Calculated properties

| crystal | symmetry | case | functional | result | experiment |
|---|---|---|---|---|---|
| Sr2AlAsO6 | Fm-3m, no. 225 | +2% strain along [111], no Poisson relaxation | HSE06 | calculated direct band gap 3.031 eV | - |
| ScAl4N5 (scandium aluminum nitride) | I-4m2, no. 119 | ε_[100] = -2.25%, uniaxial | AK13 | calculated direct band gap 3.587 eV | Al0.8Sc0.2N (alloy, P63mc): band gap 5.0 eV (film, absorption edge from spectroscopic ellipsometry) |
| half-Heusler HfPdSn | F-43m | - | r2SCANh | calculated direct band gap 1.999 eV | - |
| Be2CuGaS4 (beryllium copper gallium sulfide) | I-42m, no. 121 | - | HSE06 | calculated direct band gap 3.569 eV | - |
| layered perovskite Rb2MgF4 | - | - | AM05 | calculated direct band gap 6.582 eV | - |
| Ga4C3 (gallium carbide) | R-3m, no. 166 | +0.8% equibiaxial strain in (0001) | HISS | calculated direct band gap 2.775 eV; elastic strain energy 2.176 meV per atom; mean in-plane stress σ∥ (positive = tensile) 3.553 GPa | - |
| KTaF6 | Fm-3m | on the lattice of RbTaF6 | r2SCAN | calculated direct band gap 7.224 eV | - |
| YAlO3 (yttrium monoaluminate) | R-3, no. 148 | - | DD-RSH-CAM | calculated direct band gap 8.211 eV | - |